{"formula": "Ca5ZnO6", "sg": "C2, #5", "xc": "r2SCAN+rVV10", "energy gain on self-trapping of an excess electron [eV]": 0.56, "self-trapped electron level depth [eV]": 2.10}
{"formula": "Cu2MgSnSe4 (110)", "sg": "Pmn21, #31", "xc": "DFT (r2SCAN)", "surface energy [J/m²]": 0.30}
{"formula": "IrPd2Be3", "sg": "P4/mmm", "case": "(001) surface", "xc": "the study of adsorption in the RPA (on RPBE's orbitals and structures)", "ΔE_RPA(top − best non-top site) for CO [eV]": -0.15}
{"formula": "Na2GeO3", "sg": "Cmc21, #36", "xc": "derived from HSE06, and from the study of self-trapping (r2SCAN, with the carrier's self-interaction removed), with any spin-orbit correction", "calculated separation of the self-trapped hole level from the CBM (any SOC correction included in the gap) [eV]": 2.91}
{"formula": "MgSe2O5", "sg": "Pbcn, #60", "xc": "DFT (r2SCAN)", "volume per atom [Å³ per atom]": 13.4}
{"formula": "CoPd3", "sg": "Pnma, #62", "xc": "DFT (r2SCAN)", "bulk elastic modulus [GPa]": 175}
{"formula": "Hg2SnSiAs4", "sg": "I-4, #82", "xc": "hybrid DFT (HSE06)", "calculated bandgap [eV]": 0.00}
{"formula": "ScTi15S32", "sg": "R-3m, #166", "xc": "r2SCANh", "calculated bandgap [eV]": 0.00}
{"formula": "Ti4In2C", "sg": "Pnnm, #58", "xc": "DFT (r2SCAN)", "theoretical density [g/cc]": 6.03, "decomposition energy ΔEd (compound minus competing phases) [meV atom⁻¹]": 121, "cohesive energy (E_coh) [eV atom⁻¹]": 4.88, "DOS at EF [per eV per atom]": 0.48}
{"formula": "BaHfN2", "sg": "P4/nmm", "xc": "hybrid DFT (HSE06)", "calculated direct band gap [eV]": 2.31, "calculated Eg (with SOC) [eV]": 2.20, "measured": "smallest direct gap 2.18 eV (298 K, diffuse reflectance), band gap 2.17 eV (polycrystal, optical absorption edge)"}
{"formula": "CoBeGe2P4", "sg": "I-4, #82", "xc": "DFT (r2SCAN)", "total magnetic moment per atom [Bohr magnetons per atom]": 0.38}
{"formula": "Zr6O", "sg": "P-31m", "case": "(2-1-12) surface", "xc": "DFT (r2SCAN)", "surface energy [J/m²]": 1.89}